Computed values

Cu6CdZn5 in P-3m1; r2SCAN; atomic volume 13.0 Å3/atom
K3BSe3 in P63/m; HSE06; atomic volume 34.1 Å3/atom
WTeSe in P63mc; HSE06+D3; atomic volume 20.9 Å3/atom
Sc3ZnAl7Ge in I4/mmm; r2SCAN; atomic volume 17.1 Å3/atom
Mg2PdAgSnSb in Pmm2; r²SCAN+rVV10; atomic volume 21.5 Å3/atom
K2SeS4 in Pnma; r2SCAN; atomic volume 29.9 Å3/atom
Bi2GeO5 in Cmc21; r2SCAN; atomic volume 14.7 Å3/atom [experimental value: volume = 14.46 Å³/atom (diffraction)]
Mg2PbN in P63/mmc; r2SCAN; atomic volume 17.6 Å3/atom